Simulation summary

| crystal | space group | case | functional | remark | result | measured |
|---|---|---|---|---|---|---|
| Pb3Sn2Se3Te2 | No. 166 | - | PET-MAD-S 1.6 (machine-learned potential) | - | wavenumber of the lowest-lying optical phonon at the Brillouin zone centre (negative if imaginary) -34.68 cm⁻¹ | - |
| wolframite-type magnesium tungstate | No. 13 | +0.75% uniaxial strain parallel to [100] | PBEsol | - | wavenumber of the lowest-lying optical phonon at the Brillouin zone centre (negative if imaginary) 100.2 cm⁻¹; average ε_∞ 4.419; long-wavelength index of refraction (isotropic average) 2.102 | unstrained MgWO4 (P2/c): refractive index 2.167 (at 1064 nm, greatest principal value, prisms) |
| TlInSe | C2/m | - | PET-OMAD-S (machine-learned potential) | - | wavenumber of the lowest-lying optical phonon at the Brillouin zone centre (negative if imaginary) 32.17 cm⁻¹ | - |
| Al2Cu4NiTi | No. 47 | - | PBEsol | - | wavenumber of the lowest-lying optical phonon at the Brillouin zone centre (negative if imaginary) 96.37 cm⁻¹ | - |
| MgGeBi2 | P4/mmm | - | PET-OMat-S (machine-learned potential) | - | wavenumber of the lowest-lying optical phonon at the Brillouin zone centre (negative if imaginary) -30.67 cm⁻¹ | - |
| COS (carbonyl sulfide) | No. 160 | at p = 1 GPa | r²SCAN+D3(BJ) | - | wavenumber of the lowest-lying optical phonon at the Brillouin zone centre (negative if imaginary) 127.6 cm⁻¹ | - |
| Co2FeGe4 | No. 12 | - | MACE-MPA-0 (machine-learned potential) | - | wavenumber of the lowest-lying optical phonon at the Brillouin zone centre (negative if imaginary) 109.6 cm⁻¹ | - |
| Co8Fe | No. 139 | - | SevenNet-l3i5 (machine-learned potential) | - | wavenumber of the lowest-lying optical phonon at the Brillouin zone centre (negative if imaginary) 145.9 cm⁻¹ | - |
| MnIrCoSn | F-43m | - | SOGGA11 | - | wavenumber of the lowest-lying optical phonon at the Brillouin zone centre (negative if imaginary) 147.9 cm⁻¹ | - |
| PtW2Ta | No. 225 | - | PBEsol | - | wavenumber of the lowest-lying optical phonon at the Brillouin zone centre (negative if imaginary) 71.20 cm⁻¹ | - |
| ordered RuIn0.2Al0.8 | No. 123 | - | MACE-MPA-0 (machine-learned potential) | - | wavenumber of the lowest-lying optical phonon at the Brillouin zone centre (negative if imaginary) 68.97 cm⁻¹ | - |
| ordered Cs0.5Rb0.5CuSb0.5P0.5 | No. 164 | - | PET-OMat-S (machine-learned potential) | - | wavenumber of the lowest-lying optical phonon at the Brillouin zone centre (negative if imaginary) 19.14 cm⁻¹ | - |
| Au3Ir | No. 221 | - | LDA | - | wavenumber of the lowest-lying optical phonon at the Brillouin zone centre (negative if imaginary) 108.8 cm⁻¹ | - |
| CdWN2 | P63/mmc | - | HSE06 | - | wavenumber of the lowest-lying optical phonon at the Brillouin zone centre (negative if imaginary) 45.14 cm⁻¹ | - |
| Mg3STe2 | No. 156 | - | PET-OMAD-S (machine-learned potential) | - | wavenumber of the lowest-lying optical phonon at the Brillouin zone centre (negative if imaginary) 22.12 cm⁻¹ | - |
| NbWIrCu | Pmm2 | - | PBEsol | - | wavenumber of the lowest-lying optical phonon at the Brillouin zone centre (negative if imaginary) 87.49 cm⁻¹ | - |
| Lu3LaAs4 | No. 65 | - | PET-OMat-S (machine-learned potential) | - | wavenumber of the lowest-lying optical phonon at the Brillouin zone centre (negative if imaginary) 68.21 cm⁻¹ | - |
| Ag6CuCo5 | No. 65 | - | SevenNet-0 (machine-learned potential) | - | wavenumber of the lowest-lying optical phonon at the Brillouin zone centre (negative if imaginary) 36.10 cm⁻¹ | - |
| AlZn7Ba2 | No. 115 | - | SevenNet-0 (machine-learned potential) | - | wavenumber of the lowest-lying optical phonon at the Brillouin zone centre (negative if imaginary) 33.69 cm⁻¹ | - |
| Ga2Nb4GeC | No. 164 | - | SevenNet-l3i5 (machine-learned potential) | doubtful: it relaxed to a cell whose proportions differ from the given one's by over 8% | wavenumber of the lowest-lying optical phonon at the Brillouin zone centre (negative if imaginary) 68.23 cm⁻¹ | - |
| AlHg2LiSe4 | No. 82 | - | HSE12+SOC | - | wavenumber of the lowest-lying optical phonon at the Brillouin zone centre (negative if imaginary) 34.24 cm⁻¹ | - |
| Au2Rh6Zr | No. 71 | - | PET-MAD-S 1.6 (machine-learned potential) | - | wavenumber of the lowest-lying optical phonon at the Brillouin zone centre (negative if imaginary) 89.52 cm⁻¹ | - |
| Bi2SnGa | No. 225 | - | SevenNet-l3i5 (machine-learned potential) | - | wavenumber of the lowest-lying optical phonon at the Brillouin zone centre (negative if imaginary) 28.96 cm⁻¹ | - |
| Cu3NbV2 | No. 123 | - | PBEsol | - | wavenumber of the lowest-lying optical phonon at the Brillouin zone centre (negative if imaginary) 104.9 cm⁻¹ | - |
| MoIrAu | P21/m | - | HSE06 | - | wavenumber of the lowest-lying optical phonon at the Brillouin zone centre (negative if imaginary) 78.31 cm⁻¹ | - |
| PtFeTi2 | No. 123 | - | PBEsol | - | wavenumber of the lowest-lying optical phonon at the Brillouin zone centre (negative if imaginary) 94.39 cm⁻¹ | - |
| PbCd2SiSb4 | No. 121 | - | PET-OMat-S (machine-learned potential) | - | wavenumber of the lowest-lying optical phonon at the Brillouin zone centre (negative if imaginary) 28.10 cm⁻¹ | - |
| Co4Mn3 | No. 107 | - | PET-OMat-S (machine-learned potential) | - | wavenumber of the lowest-lying optical phonon at the Brillouin zone centre (negative if imaginary) 120.1 cm⁻¹ | - |
| Li2BaGeS4 | No. 121 | - | PBEsol | - | wavenumber of the lowest-lying optical phonon at the Brillouin zone centre (negative if imaginary) 87.71 cm⁻¹; average ε_∞ 5.091; long-wavelength index of refraction (isotropic average) 2.256; birefringence n_∥ − n_⊥ relative to the optic axis 0.006 | - |
| ordered Mg0.5Zn0.5Ti2Ag | No. 166 | - | PBEsol | - | wavenumber of the lowest-lying optical phonon at the Brillouin zone centre (negative if imaginary) 62.62 cm⁻¹ | - |
| MgCo4Ga3 | P4/mmm | - | HSE06 | - | wavenumber of the lowest-lying optical phonon at the Brillouin zone centre (negative if imaginary) 161.0 cm⁻¹ | - |
| HfZr4Hg | P4/mmm | - | PET-OMat-S (machine-learned potential) | - | wavenumber of the lowest-lying optical phonon at the Brillouin zone centre (negative if imaginary) 48.33 cm⁻¹ | - |